{"compound": "LiSi2N3", "space_group": "Cmc21", "system": "(110) surface, 13.8 Å film", "method": "revTPSS", "calculated band gap [eV]": 3.87, "experiment": "bulk LiSi2N3 (Cmc21): optical gap = 6.4 eV (the energy of exciton creation, at an unstated temperature, by diffuse reflectance)"}
{"compound": "ReRh", "system": "(110) surface slab, about 10 Å thick ({100} on the underlying cubic axes), with Co for the outermost Rh", "method": "DFT (PBE)", "calculated band gap [eV]": 0.00}
{"compound": "orthorhombic ordered Cd0.25Hg0.75I2", "space_group": "Pmm2", "method": "HSE06@PBE", "calculated band gap [eV]": 2.11}
{"compound": "rhombohedral ordered Ga0.5Al1.5O3(11-20) surface", "space_group": "R-3", "system": "4.8 Å film", "method": "PBE0@PBE", "calculated band gap [eV]": 5.43, "experiment": "Ga0.5Al1.5O3 (alloy, R-3c): band gap = 7.88 eV (film, XPS energy-loss onset)"}
{"compound": "monoclinic Ga2O3(1 0 0) surface", "system": "17.9 Å film", "method": "DFT (PBEsol)", "calculated band gap [eV]": 2.20, "experiment": "bulk Ga2O3 (β, C2/m): optical gap = 4.7 eV (single crystal, (100) face, UV transmission)"}
{"compound": "rhombohedral NiCu4(10-11) surface", "space_group": "R-3m", "system": "4.3 Å film", "method": "DFT (PBE)", "calculated band gap [eV]": 0.00, "experiment": "bulk Cu0.8Ni0.2 (alloy): band gap = 0 eV (metallic, no gap)"}
{"compound": "rhombohedral Li2GeWO6(11-20) surface", "space_group": "R-3", "system": "10.1 Å film", "method": "DFT (PBE)", "calculated band gap [eV]": 2.17}
{"compound": "ScAl3O6", "space_group": "R3", "method": "DFT (PBEsol)", "calculated band gap [eV]": 5.17}